Crystal  Symmetry  System  Functional  Remark  Result  experiment
rhombohedral BiI3  R-3  sheet, 4 layers  HSE06+D3(BJ)  -  calculated bandgap energy 3.05 eV  BiI3 (6-layer polytype, R-3): band gap = 2.8 eV (film, 1 layer, scanning tunnelling spectroscopy)
rock-salt LaS  -  -  PET-OMat-S (machine-learned potential)  -  E_form -2.17 eV/atom  formation enthalpy = -109 kcal/mol, or -2.36 eV/atom (298 K)
ordered PtS0.5Se1.5  Pm, no. 6  -  rev-vdW-DF2  -  cell volume per atom 20.0 Å3/atom  -
WC-type CTa(11-20) surface  P-6m2, no. 187  thickness t = 7.6 Å  r²SCAN+SOC  doubtful  DOS near EF (about ±0.2 eV) 0.328 states/eV per atom  -
La2HfTiO7  Imma  -  MACE-MPA-0 (machine-learned potential)  -  Voigt–Reuss–Hill shear modulus 85.38 GPa; Hill-averaged Young's modulus 220.9 GPa; highest phonon frequency at q = 0 for the cell used in the calculation 709.5 cm⁻¹; enthalpy of mixing ΔH_mix from the Fd-3m end members La2Hf2O7 and La2Ti2O7 0.982 meV atom⁻¹; Hill-averaged Poisson ratio 0.294; vL (polycrystal) 6.565 km s⁻¹  -
ordered Sn0.5Ge0.5O2(0 0 1) surface  P-421m, no. 113  thickness t = 6.1 Å  PBE  -  calculated Eg (direct) 1.458 eV  -
Al3NiSc2  P-3m1, no. 164  -  PET-OMat-S (machine-learned potential)  -  E_form -0.37 eV/atom  -
Ru  -  -  PBE  -  DOS near EF (about ±0.2 eV) 0.838 states/eV per atom  -